Computed values

Zr₅C₄ [R-3m, No. 166] was studied in r2SCAN, where its calculated band gap equals 0.00 eV.
C₂Cl₃N [P2₁/c, No. 14] (1.5 GPa) was studied in HISS+SOC, where its calculated band gap equals 6.55 eV.
Within WC, Ca₅Au₂ [C2/c, No. 15] is found to have a calculated band gap of 0.00 eV.
Within PBEsol+DMFT, VZn7 [Fm-3m] is found to have a calculated band gap of 0.00 eV.
CdZnSSe [P6₃mc, No. 186] (at the lattice parameters of MgZnSSe) was studied in r2SCAN, where its calculated band gap equals 1.89 eV. When Cd0.5Zn0.5S0.5Se0.5 (wurtzite, P63mc) is measured, the band gap is 2.43 eV (film, 300 K, optical transmission).
Within LDA, CuOBr [Pna21] (on the lattice of CuOCl) (remark: doubtful: it relaxed to a cell whose proportions differ from the given one's by over 8%) is found to have a calculated band gap of 0.00 eV.
C₁₂H₄F₄Cl₂O₂ [P-1, No. 2] was studied in HSE06+D3(BJ), where its calculated band gap equals 2.35 eV.
Within HSE06, Zn3STe2 [C222] (-1.5% biaxial strain in the (001) plane) is found to have a calculated band gap of 1.20 eV.
Within HSE06, Cu₂SiSe₃ [Cm, No. 8] (remark: doubtful) is found to have a calculated band gap of 0.59 eV.
HgAl₄As₄S [R3m, No. 160] was studied in r2SCAN, where its calculated band gap equals 1.63 eV.
Within HISS, Ba2SnBi5 [I4mm] is found to have a calculated band gap of 0.00 eV.
Mn₂Hg₂SeTe₃ [Cm, No. 8] (at the lattice parameters of Zn₂Hg₂SeTe₃) was studied in PBEsol+DMFT, where its calculated band gap equals 0.33 eV.